Benchmark for EuAuSb (P63/mmc)

### Lattice constant c
| source | value | notes |
|---|---|---|
| revPBE | 8.541 Å | calculated |
| DFT (PBEsol) | 8.066 Å | calculated |
| RPBE | 8.605 Å | calculated |
| DFT (PBE) | 8.361 Å | calculated |
| DFT (LDA) | 7.908 Å | calculated |
| B3LYP | 8.871 Å | calculated |
| BLYP | 8.763 Å | calculated |
| r2SCANh | 8.539 Å | calculated |
| DFT (r2SCAN) | 8.45 Å | calculated |
| r2SCAN+rVV10 | 8.296 Å | calculated |
| hybrid DFT (HSE06) | 8.623 Å | calculated |
| LAK | 8.632 Å | calculated |
| PBE0 | 8.619 Å | calculated |
| PBE+D3 | 7.978 Å | calculated |
| lab | 8.486 Å | - |
| lab | 8.488 Å | X-ray diffraction |

### Net moment
| source | value | notes |
|---|---|---|
| DFT (LDA) | 2.33 μB/atom | calculated |
| HSEsol | 2.333 μB/atom | calculated |
| hybrid DFT (HSE06) | 2.33 μB/atom | calculated |
| DFT (r2SCAN) | 2.33 μB/atom | calculated |
| BLYP | 2.33 μB/atom | calculated |
| r2SCAN+D3 | 2.33 μB/atom | calculated |
| DFT (PBEsol) | 2.33 μB/atom | calculated |
| revPBE+D3 | 2.33 μB/atom | calculated |
| DFT (PBE) | 2.33 μB/atom | calculated |
| AM05 | 2.33 μB/atom | calculated |
| RPBE | 2.33 μB/atom | calculated |
| r2SCAN+D4 | 2.33 μB/atom | calculated |
| PBE0 | 2.327 μB/atom | calculated |
| LAK | 2.33 μB/atom | calculated |
| lab | 2.273 μB | saturation moment per atom, single crystal, in a saturating field, in the basal plane, Isothermal magnetization at 2 K |
| lab | 2.28 μB | saturation moment per atom, single crystal, in a saturating field, along c, Isothermal magnetization at 2 K |